Computed values

* Ca₃Sb₂S₄Te₂ (space group R3̄m), (0001) biaxial strain, ε = +0.75%: r2SCAN+D3(BJ) (remark: without LO-TO splitting) highest phonon wavenumber at q = 0 (without LO–TO splitting) 314 cm-1
* Y₂O₂BrI (space group P4mm): r2SCAN+D3(BJ) (remark: without LO-TO splitting) highest phonon wavenumber at q = 0 (without LO–TO splitting) 531 cm-1
* Cd₂Zn₂SSe₃ (space group P3m1): MACE-MPA-0 (machine-learned potential) (remark: without LO-TO splitting) highest phonon wavenumber at q = 0 (without LO–TO splitting) 284 cm-1
* Ag₃NbSe₂Te₂ (space group Cmm2): r2SCAN meta-GGA (remark: without LO-TO splitting) highest phonon wavenumber at q = 0 (without LO–TO splitting) 285 cm-1
* 4H-Ge (space group P63/mmc), +3.6% biaxial strain in the (11-20) plane, other dimensions held: Tersoff (force field) (remark: without LO-TO splitting) highest phonon wavenumber at q = 0 (without LO–TO splitting) 310 cm-1 [expt.: unstrained Ge (diamond type, Fd-3m): highest zone-centre phonon 301 cm⁻¹ (Raman scattering)]
* rutile SnO2 (space group P42/mnm): BEEF-vdW (remark: without LO-TO splitting) highest phonon wavenumber at q = 0 (without LO–TO splitting) 704 cm-1 [expt.: highest zone-centre phonon 781 cm⁻¹ (Raman)]
* rock-salt TaC (space group Fm-3m): DFT (PBEsol) (remark: without LO-TO splitting) highest phonon wavenumber at q = 0 (without LO–TO splitting) 561 cm-1
* SrPdH₆ (space group R3̄m), at the lattice parameters of SrNiH₆: DFT (PBEsol) (remark: without LO-TO splitting) highest phonon wavenumber at q = 0 (without LO–TO splitting) 1984 cm-1
* Bi₂S₃ (space group R3̄c): DFT (PBEsol) (remark: without LO-TO splitting) highest phonon wavenumber at q = 0 (without LO–TO splitting) 284 cm-1
* KAg₂PTe₄ (space group I4̄2m): r2SCAN meta-GGA (remark: without LO-TO splitting) highest phonon wavenumber at q = 0 (without LO–TO splitting) 332 cm-1
* Sr2LaNbO6 (space group I4/m): r2SCAN+D3(BJ) (remark: without LO-TO splitting) highest phonon wavenumber at q = 0 (without LO–TO splitting) 789 cm-1
* CoCu₂In₂ (space group P3m1), at the lattice parameters of CoAu₂In₂: r2SCAN meta-GGA (remark: doubtful; without LO-TO splitting) highest phonon wavenumber at q = 0 (without LO–TO splitting) 178 cm-1
* PbAgBi (space group P6₃mc), at the lattice parameters of CdAgBi: HSE06 hybrid DFT (remark: without LO-TO splitting) highest phonon wavenumber at q = 0 (without LO–TO splitting) 140 cm-1
* LiTaF₆ (space group Fm3̄m), at the lattice parameters of LiVF₆: r2SCAN meta-GGA (remark: without LO-TO splitting) highest phonon wavenumber at q = 0 (without LO–TO splitting) 763 cm-1
* YCuZn (space group Cmcm): PET-OMAD-S (machine-learned potential) (remark: without LO-TO splitting) highest phonon wavenumber at q = 0 (without LO–TO splitting) 193 cm-1
* Au8Sn (space group I4/mmm), on the lattice of Pt8Sn: r2SCAN meta-GGA (remark: without LO-TO splitting) highest phonon wavenumber at q = 0 (without LO–TO splitting) 181 cm-1